First-principles data

W₂Se₃Te, free-standing 2D crystal, -1% in-plane biaxial strain / LDA (VWN) / theoretical band gap 1.4 eV
Sc2GaN3 [P-3m1], on the lattice of Sc2InN3 / GW (G0W0 from LDA) / theoretical band gap 2.0 eV
PtAu [R-3m], -0.8% biaxial strain in the (0001) plane / optB88-vdW / theoretical band gap 0.0 eV; vs experiment: unstrained Au0.5Pt0.5 (alloy): band gap 0 eV (metallic, no gap)
Zr2NS [R-3m] / LDA / theoretical band gap 0.0 eV
Mo₄SSe₇ [Cm, no. 8] / HSE06@PBE (remark: doubtful: the step to a band edge, which was taken from another method's bands, may not hold here) / theoretical band gap 1.2 eV
rutile-type zirconium dioxide [P4₂/mnm, no. 136], -2.25% (001) biaxial strain / GW (G0W0 from PBE) / theoretical band gap 5.2 eV; vs experiment: ZrO2 (phase not stated): band gap 5.8 eV (gate oxide)
In3GaSe4 [P3m1], -2% biaxial strain in the (0001) plane / LDA / theoretical band gap 0.5 eV
GeSi7 [Cmm2], at 4.5 GPa / HSE06 / theoretical band gap 0.8 eV
K₂SeBr₆ (potassium hexabromoselenate) [Fm3̄m, no. 225] / HSE06@PBE / theoretical band gap 2.4 eV
CaVAsO6 [Cm], +1% biaxial strain in the (001) plane / HSE06 / theoretical band gap 3.9 eV
SnZrO₃ [Pm3̄m, no. 221] / LDA / theoretical band gap 1.7 eV
Mn6PtNiN2 [P4/mmm] / r2SCAN+rVV10 / theoretical band gap 0.0 eV
AgCuMn2As2 [Pm], +1.5% uniaxial strain along [100] / PBE / theoretical band gap 0.0 eV
ZrSnO4 [Cmmm] / HSE06 / theoretical band gap 4.1 eV
CsMgI3 [P63/mmc] / LDA / theoretical band gap 3.0 eV; vs experiment: band gap 4.8 eV (CsNiCl3 type, approximate value)
K₂TaNbO₆ [P4/mmm, no. 123], +1% (110) biaxial strain / HSE06@PBE / theoretical band gap 3.5 eV; vs experiment: unstrained KTa0.5Nb0.5O3 (alloy): band gap 3.6 eV
Sn₂Ge₂SSe₃ [Pm, no. 6], +3% (001) biaxial strain / r²SCAN / theoretical band gap 1.2 eV
Ti2Co21B6 [Fm-3m] / rVV10 / theoretical band gap 0.0 eV
Pb₂SiGeN₄ [P3m1, no. 156], -1% (0001) biaxial strain / LDA / theoretical band gap 0.7 eV
MnFe2 [C2/m], +0.75% biaxial strain in the (001) plane / PBEsol / theoretical band gap 0.0 eV
Ba2ZrTiO6 [P4mm] / rSCAN / theoretical band gap 2.8 eV; vs experiment: Ba2ZrTiO6 (alloy, Pm-3m): band gap 3.3 eV (diffuse reflectance)
Mg2SbI [P-6m2], at 0.5 GPa / PBEsol / theoretical band gap 0.0 eV
InAuS₃ [C2/c, no. 15], +1.2% (100) biaxial strain / PBEsol / theoretical band gap 0.5 eV
InGaPAs [R3m], +1.5% biaxial strain in the (0001) plane, other dimensions held / PBE0@PBE (remark: doubtful: a single step from semilocal orbitals may not be sound here) / theoretical band gap 0.7 eV